With rigid-ion Morse (force field), we obtain for ordered Ge0.5Si0.5O2 (Cmmm) (-0.8% isotropic strain within the (001) plane) (remark: without LO-TO splitting) a top zone-centre optical mode of 1018 cm⁻¹. With PBE, we obtain for SnPbBa2O6 (P4/mmm) (remark: without LO-TO splitting) a top zone-centre optical mode of 642 cm⁻¹. Calculations on Sn3S2Se (I4/mmm) (on the lattice of Pb3S2Se) with PBEsol (remark: without LO-TO splitting) yield a top zone-centre optical mode of 155 cm⁻¹. Calculations on Sn2Ni3Ag2 (Cm) with MACE-MPA-0 (machine-learned potential) (remark: without LO-TO splitting) yield a top zone-centre optical mode of 215 cm⁻¹. Calculations on InZr3N4 (Pm-3m) with SevenNet-l3i5 (machine-learned potential) (remark: without LO-TO splitting) yield a top zone-centre optical mode of 412 cm⁻¹. Calculations on BAlAsSb (P3m1) with SevenNet-l3i5 (machine-learned potential) (remark: without LO-TO splitting) yield a top zone-centre optical mode of 580 cm⁻¹. Calculations on HgMgS2 (P3m1) with PBE+D3(BJ) (remark: without LO-TO splitting) yield a top zone-centre optical mode of 335 cm⁻¹. Calculations on CsGeI2Br (Pmmm) (+2% (001) biaxial strain, out-of-plane dimension fixed) with PBE (remark: without LO-TO splitting) yield a top zone-centre optical mode of 126 cm⁻¹. Calculations on a sheet of CdI2 with MACE-MPA-0 (machine-learned potential) (remark: without LO-TO splitting) yield a top zone-centre optical mode of 133 cm⁻¹. Calculations on Cr3Si-type V3As (+0.5% isotropic strain within the (110) plane) with PET-OMat-S (machine-learned potential) (remark: without LO-TO splitting) yield a top zone-centre optical mode of 268 cm⁻¹. Calculations on rock-salt scandium(III) nitride with PBE (remark: without LO-TO splitting) yield a top zone-centre optical mode of 283 cm⁻¹. Experimentally, ScN (Fm-3m) has a highest zone-centre phonon of 340.7 cm⁻¹ (film, spectroscopic ellipsometry). With PBEsol, we obtain for HfGeSi2O8 (Cmm2) (remark: without LO-TO splitting) a top zone-centre optical mode of 887 cm⁻¹. Calculations on ZrSc2BaO6 (P4/mmm) with PET-OMat-S (machine-learned potential) (remark: without LO-TO splitting) yield a top zone-centre optical mode of 806 cm⁻¹. With PBEsol, we obtain for TiO2 (P3221) (remark: without LO-TO splitting) a top zone-centre optical mode of 975 cm⁻¹. When TiO2 (rutile, P42/mnm) is measured, the highest zone-centre phonon is 826 cm⁻¹ (Raman-active B2g mode). With MACE-MPA-0 (machine-learned potential), we obtain for NbMoN2 (P-6m2) (remark: without LO-TO splitting) a top zone-centre optical mode of 567 cm⁻¹. With MACE-MPA-0 (machine-learned potential), we obtain for InTh2H4 (I4/mcm) (remark: without LO-TO splitting) a top zone-centre optical mode of 1219 cm⁻¹. With PBE, we obtain for LaIrGe3 (I4mm) (remark: without LO-TO splitting) a top zone-centre optical mode of 247 cm⁻¹. Calculations on SnWS3Te (P21/m) with r²SCAN+rVV10 (remark: without LO-TO splitting) yield a top zone-centre optical mode of 398 cm⁻¹. With r2SCAN, we obtain for In2ScYN4 (R-3m) (ε_[11-20] = -3%, uniaxial) (remark: without LO-TO splitting) a top zone-centre optical mode of 613 cm⁻¹. Calculations on HfSSe (P3m1) (+0.75% uniaxial strain along [1-100]) with PET-OMAD-S+D3(BJ) (machine-learned potential) (remark: without LO-TO splitting) yield a top zone-centre optical mode of 306 cm⁻¹. Calculations on Ru9MoNb2 (P4/mmm) with PET-OMat-S (machine-learned potential) (remark: without LO-TO splitting) yield a top zone-centre optical mode of 198 cm⁻¹. With GFN1-xTB (tight binding), we obtain for indium mononitride (remark: without LO-TO splitting) a top zone-centre optical mode of 432 cm⁻¹. When InN (F-43m) is measured, the highest zone-centre phonon is 457 cm⁻¹ (film, Raman scattering). Calculations on Zn2MgO3 (I-4m2) (-1.2% isotropic strain within the (001) plane) with vdW-DF-C09 (remark: without LO-TO splitting) yield a top zone-centre optical mode of 614 cm⁻¹. Calculations on B3P2As (Cmc21) with SevenNet-l3i5 (machine-learned potential) (remark: without LO-TO splitting) yield a top zone-centre optical mode of 729 cm⁻¹. Calculations on B2 RhY with PBE (remark: without LO-TO splitting) yield a top zone-centre optical mode of 138 cm⁻¹. With MACE-MPA-0 (machine-learned potential), we obtain for ZnCdSSe (P3m1) (remark: without LO-TO splitting) a top zone-centre optical mode of 255 cm⁻¹. Calculations on ordered W0.5Mo0.5S2 (P-6m2) (+0.75% isotropic strain within the (0001) plane) with GFN1-xTB (tight binding) (remark: doubtful: it relaxed to a cell whose proportions differ from the given one's by over 8%; without LO-TO splitting) yield a top zone-centre optical mode of 440 cm⁻¹. Calculations on ordered In0.5Ga0.5P (P3m1) with PET-OMat-S (machine-learned potential) (remark: without LO-TO splitting) yield a top zone-centre optical mode of 341 cm⁻¹. As measured, In0.5Ga0.5P (alloy, F-43m) has a highest zone-centre phonon of 372 cm⁻¹ (infrared transmission). Calculations on W2CrCN2 (Amm2) with PET-OMat-S (machine-learned potential) (remark: without LO-TO splitting) yield a top zone-centre optical mode of 678 cm⁻¹. With GFN1-xTB (tight binding), we obtain for SnSi5Ge6 (C2) (-1% biaxial strain in the (010) plane) (remark: without LO-TO splitting) a top zone-centre optical mode of 350 cm⁻¹. Calculations on Al2PSb (P3m1) with LDA (remark: without LO-TO splitting) yield a top zone-centre optical mode of 417 cm⁻¹. Calculations on WVB4 (P-6m2) with PET-OMat-S (machine-learned potential) (remark: without LO-TO splitting) yield a top zone-centre optical mode of 947 cm⁻¹.